formula, space group, system, measured, functional, remark, total magnetic moment per atom [μB/atom]
alpha-elemental iron, -, -, saturation moment per atom 2.2 μB (bcc), PBEsol, -, 2.1
Fe3Co2Ni, Cmmm, -, -, PBE, -, 2.1
CrMn2O6, -, nanosheet, -, LDA, -, 0.9
L10 NiPt (110) surface, P4/mmm, 7.7 Å slab, -, PBE, -, 0.5
Co2C, Pnnm, "(100) surface, 4.3 Å film", -, r2SCAN, -, 0.6
VWO5, Pm, -, -, SCAN, -, 0.1
NiIr3, Pm-3m, -, -, PBEsol, -, 0.4
Li2CrO3 (010) surface, Cc, 12.7 Å slab, -, LDA, -, 0.3
hcp Ni, P63/mmc, "(10-10) surface, 16.9 Å film", -, PBEsol, -, 0.6
CoNiAl2 (001) surface, Cmcm, 6.1 Å slab, -, PBE, -, 0.0
PtNi2, -, "film with its surfaces parallel to the (001) planes, ~12 Å thick ({110} of the parent cubic lattice), outermost Ni replaced by Pd", -, LDA, -, 0.4
NiClI, R3m, -, -, r2SCAN+rVV10, -, 0.7
Ni3Ga, -, "film with its surfaces parallel to the (111) planes, film thickness ~8 Å", -, r2SCAN, -, 0.3
Cr2SbTe (11-20) surface, P-6m2, 8.0 Å slab, -, LDA, -, 1.5
Zr2VWS8, -, nanosheet, -, PBEsol, not the ground state; doubtful, 0.1
CoAl, R-3m, "(10-10) surface, 5.4 Å film", -, PBE, -, 0.4
delafossite PtCoO2 (11-20) surface, -, 8.4 Å slab, -, PBEsol, -, 0.1
MnCoPd6, P4/mmm, -, -, LDA (VWN), -, 0.9
B2 FeRh, Pm-3m, "(110) surface, 6.3 Å film", -, PBEsol, -, 2.1
iron trigallide (001) surface, P42/mnm, 9.7 Å slab, -, PBEsol, -, 0.2
FeNiZnSn, P4mm, "(110) surface, 6.4 Å film", -, PBE, -, 0.6
L12 Pd3Fe (111) surface, -, 11.0 Å slab, -, LDA, -, 1.1
rutile vanadium(IV) oxide (001) surface, P42/mnm, 5.6 Å slab, -, PBE, -, 0.3
Fe3Sn (0001) surface, P63/mmc, 8.5 Å slab, -, PBEsol, -, 1.7